DFT results

Hf4Ni7Sn6 [No. 229]; GGA-PBE; volume 17.2 Å³/atom
Ca4CoO5 [No. 166]; r²SCAN (remark: the magnetic order is undecided); largest atomic moment 2.59 μB
CsAgHgTe2 [Pnma], no spin; r2SCAN+rVV10; shear modulus 12.8 GPa; Young's modulus 34.2 GPa
RbNiCrF6 [No. 74]; r²SCAN (remark: the magnetic order is undecided); magnetic moment 0.11 μB/atom
Co3Fe6Ga3O16 [No. 160]; r2SCAN+U; formation energy -1.73 eV/atom
CdAl2GeN4 [Pmn21]; r²SCAN; formation energy -0.84 eV/atom
W3O8Cl2 [No. 183]; r²SCAN; formation energy -2.08 eV/atom
Zr5AlSn2 [I4/mcm]; r²SCAN; computed band gap 0.00 eV
Li5Sr4Mn2N8 [C2]; r²SCAN; formation energy -0.77 eV/atom
Y2OS2 [P21/c]; r²SCAN; magnetic moment 0.00 μB/atom
BaFePdAs2 [No. 139]; r²SCAN; density 6.76 g/cm³; cohesive energy 4.05 eV/atom; states at Fermi level 0.307 per eV per atom
LaGdFeSi2 [No. 12]; GGA-PBE; magnetic moment 1.44 μB/atom
MnWCl7 [No. 12]; r2SCAN+rVV10; magnetic moment 0.00 μB/atom
WO3 [No. 63]; r2SCAN+rVV10; formation energy -2.23 eV/atom [lab value: WO3 (P21/c): formation enthalpy -201.45 kcal/mol, or -2.1839 eV/atom (298 K, yellow form)]
LiMn2Cr3O8 [No. 160]; r2SCAN+U; density 4.58 g/cm³; energy above competing phases 7 meV/atom
La2NiAlO6 [No. 12], u: 12.0, double counting: following, kelvin: 600; PBEsol+DMFT at 600 K with U = 12 eV, paramagnetic; paramagnet's largest lasting local moment along one axis by DMFT 1.0 μB; largest instantaneous local moment along one axis by DMFT 1.38 μB
WOs8Pd [No. 38]; r²SCAN; shear modulus 221 GPa; Young's modulus 558 GPa
Lu2TaC2 [No. 164]; r2SCAN+rVV10; formation energy -0.68 eV/atom
Sr2CoAl2O7 [No. 113]; r²SCAN; magnetic moment 0.00 μB/atom
HoBi2O4Br [No. 123]; r2SCAN+rVV10; volume 17.0 Å³/atom [lab value: volume 17.10 Å³/atom (diffraction)]
Li2FeSe2 [No. 72]; r2SCAN+rVV10; formation energy -0.96 eV/atom
MgNiO2 [No. 141]; r2SCAN+U; computed band gap 3.85 eV
RbAlO2 [No. 227]; r²SCAN; volume 16.1 Å³/atom [lab value: volume 15.47 Å³/atom (diffraction)]
NaMgSb [No. 216]; r²SCAN; density 3.37 g/cm³; energy above competing phases 69 meV/atom; cohesive energy 2.37 eV/atom
AlCl2F [No. 71]; optB86b-vdW; density 2.67 g/cm³
Hg5Cd2Se2I10 [No. 38]; GGA-PBE; magnetic moment 0.00 μB/atom
Rb3Y2Cl9 [No. 150]; r2SCAN+rVV10; formation energy -2.55 eV/atom
MoAu2 [Immm]; r²SCAN; magnetic moment 0.00 μB/atom
anti-K2NiF4-type Ca4P2O; r2SCANh; computed band gap 2.14 eV
NaMnF4 [No. 14]; r2SCAN+U; density 3.32 g/cm³; energy above competing phases -26 meV/atom
Cs3LuBr6 [No. 167]; r²SCAN; volume 44.8 Å³/atom
NaLi2AsS4 [No. 31]; r²SCAN; formation energy -0.95 eV/atom